DFT results

According to Tersoff (force field), Si5C in P2/m, no. 10 has a cell volume per atom of 16.1 Å³/atom. According to GGA-PBEsol, Pt4Cu3 in R3, no. 146 (uniaxially strained by -0.5% along [1-100]) has an electronic density of states near the Fermi level (within about 0.2 eV) of 0.806 states/eV per atom, an elastic strain energy of 0.304 meV per atom and a σ_uniaxial (tensile > 0) of -0.999 GPa. According to MVS, GeSi6C in Amm2, no. 38 (uniaxially strained by +1.5% along [001]) has an electronic density of states near the Fermi level (within about 0.2 eV) of 0.044 states/eV per atom. According to r²SCAN, Rb3NiO2 in P42/mnm has a magnetic moment of 0.17 μB/atom. According to LDA, Be3ZnTe3S in Imm2, no. 44 (Cm-type order, 42% pairs of dissimilar atoms) (remark: doubtful: it includes the strain energy of another functional's geometry) has a formation energy per atom of -0.47 eV atom⁻¹. In experiments on unstrained Bi2O3 (β, tetragonal, P-421c), the band gap is 2.58 eV. According to HSE, bismite (bismuth sesquioxide) (under biaxial strain of +4.5% in the (001) plane, other dimensions fixed) has a calculated direct gap Eg,dir of 3.678 eV. At the HSE level, ZnZr4In5 in P4/mmm, no. 123 shows an electronic density of states near the Fermi level (within about 0.2 eV) of 0.434 states/eV per atom. According to DD-RSH-CAM, SrZn2O3 in Immm, no. 71 has a calculated energy band gap of 4.25 eV. According to PET-OMat-S (machine-learned potential), Fe3PtPd2Ni2 in Amm2 (-0.5% biaxial strain in the (010) plane) has an elastic strain energy of 0.424 meV per atom and an average of the two in-plane principal stresses (tension taken as positive) of -1.046 GPa. At the r²SCAN level, Cr2Co3 in I4/mmm (remark: doubtful) shows a formation energy per atom of 0.27 eV atom⁻¹. At the vdW-DF level, Ba4CuAgAu2O8 in I4/mmm, no. 139 (P = 10 GPa) (remark: doubtful: the average over energy may be far from the value at the Fermi level itself, and can even change the other way) shows an electronic density of states near the Fermi level (within about 0.4 eV) of 0.594 states/eV per atom. At the r²SCAN level, Tl4CdHgSe4 in P2/m shows a cell volume per atom of 31.1 Å³/atom. According to HSE, Pb5S2SeTe2 in I4mm, no. 107 (P = 4 GPa) has a calculated direct gap Eg,dir of 0.399 eV. At the r²SCAN level, Pt2Ni3Al5 in C2/m, no. 12 (under biaxial strain of +3% in the (001) plane, other dimensions fixed) shows an average nearest-neighbor distance ⟨dNN⟩ of 2.521 Å, a minimum first-shell coordination distance d_min of Ni of 2.479 Å and a d_max from Ni to its first coordination shell of 3.069 Å. At the r2SCAN+rVV10 level, Ta2W2Ir in I4/mmm, no. 139 (remark: doubtful: it includes the strain energy of another functional's geometry) shows a formation energy per atom of -0.24 eV atom⁻¹. According to r2SCAN+D3(BJ), Te3As4 in R-3m, no. 166 (remark: doubtful) has an electronic density of states near the Fermi level (within about 0.4 eV) of 0.194 states/eV per atom. According to LAK, AuGaSTe in Cc (remark: doubtful: it includes the strain energy of another functional's geometry) has a formation energy per atom of -0.49 eV atom⁻¹. At the GGA-PBEsol level, SrMg2Ag in Cmcm (remark: doubtful: the k-mesh, or the interpolation on it, may be too coarse) shows an electronic density of states near the Fermi level (within about 0.2 eV) of 0.549 states/eV per atom. According to r²SCAN, Nb2CoCu in I4/mmm, no. 139 has an elastic modulus C33 of 261.2 GPa, an elastic modulus C44 of 80.84 GPa and a Poisson's ratio (Hill) of 0.385. According to MACE-MPA-0 (machine-learned potential), Ca6Cd2N in Fm-3m, no. 225 (ε_biax = -1% in the (111) plane) has an elastic strain energy of 1.151 meV per atom and an average of the two in-plane principal stresses (tension taken as positive) of -0.651 GPa. According to PET-OMat-S (machine-learned potential), RuCo2Ni2Al5 in R3m, no. 160 has an elastic modulus C44 of 58.04 GPa, a Poisson's ratio (Hill) of 0.321, an aggregate compressional wave velocity VP of 6.404 km s⁻¹, a polycrystalline transverse sound velocity of 3.287 km s⁻¹ and a θD from the mean sound velocity of 476.0 K. At the SCAN+rVV10 level, TiZrS2Se2 in P-3m1, no. 164 shows a formation energy per atom of -1.49 eV atom⁻¹. Experiment gives MnPd (P4/mmm) a volume of 14.84 Å³/atom (diffraction). According to LDA, MnPd in P4/mmm, no. 123 has a cell volume per atom of 13.3 Å³/atom. According to revTPSS, LaAg2Sn2 in I4/mmm, no. 139 (remark: doubtful: it includes the strain energy of another functional's geometry) has a formation energy per atom of -0.49 eV atom⁻¹. At the r2SCAN+rVV10 level, Pb2SeBr2 in R-3m shows a directionally averaged hole effective mass (harmonic mean) of 0.535 m_0. At the GGA-PBEsol level, Ta4ZnPbC2 in P-6m2, no. 187 shows a cell volume per atom of 15.0 Å³/atom. According to PET-OMat-S (machine-learned potential), Zr4RuAu in P4/mmm, no. 123 has a shear modulus (VRH average) of 49.04 GPa, an E_Hill of 129.8 GPa, an elastic modulus C11 of 209.5 GPa, an elastic modulus C12 of 74.42 GPa, an elastic modulus C13 of 96.54 GPa and an elastic modulus C33 of 152.3 GPa. At the evGW0@PBEsol level, BaAl2Ti2O8 in P-3 shows a calculated direct gap Eg,dir of 7.107 eV. According to GGA-PBEsol, Cs2BaCdAs2 in C2, no. 5 has a conduction-band effective mass of 0.17 m_0. At the SevenNet-l3i5 (machine-learned potential) level, TaMoSi3C5 in R3m shows a bulk modulus K of 201 GPa. In experiments on ZnS (16-layer polytype, P63mc) at ambient pressure, the volume is 19.78 Å³/atom (diffraction). At the Stillinger-Weber (force field) level, zinc monosulfide in P63mc, no. 186 (P = 2.5 GPa) shows a cell volume per atom of 19.2 Å³/atom. At the GGA-PBEsol level, BaVMnP2 in I-4m2, no. 119 (remark: doubtful) shows a mass density of 5.433 g/cm³, an average nearest-neighbor distance ⟨dNN⟩ of 2.524 Å, a unit-cell edge length a of 3.780 Å, a unit cell dimension c of 13.06 Å and an average of the 8 shortest interatomic distances from the Ba site of 3.273 Å.